DFT results

Co2C (Pnnm)
functional: DFT-PBEsol
V/N: 8.8 Å3/atom
experiment: volume = 9.38 Å³/atom (diffraction)

half-Heusler SnPtMn
functional: DFT-HSE06
V/N: 20.4 Å3/atom
experiment: volume = 20.48 Å³/atom (diffraction)